How well do first-principles methods describe Tl2TiF6 (P-3m1)?

### Lattice constant c
| source | value | notes |
|---|---|---|
| PBEsol | 4.779 Å | calculated |
| PBE | 4.957 Å | calculated |
| r2SCAN | 4.756 Å | calculated |
| lab | 4.856 Å | powder X-ray diffraction |

### Lattice constant a
| source | value | notes |
|---|---|---|
| PBEsol | 5.877 Å | calculated |
| r2SCAN | 5.917 Å | calculated |
| PBE | 6.032 Å | calculated |
| lab | 5.961 Å | powder X-ray diffraction |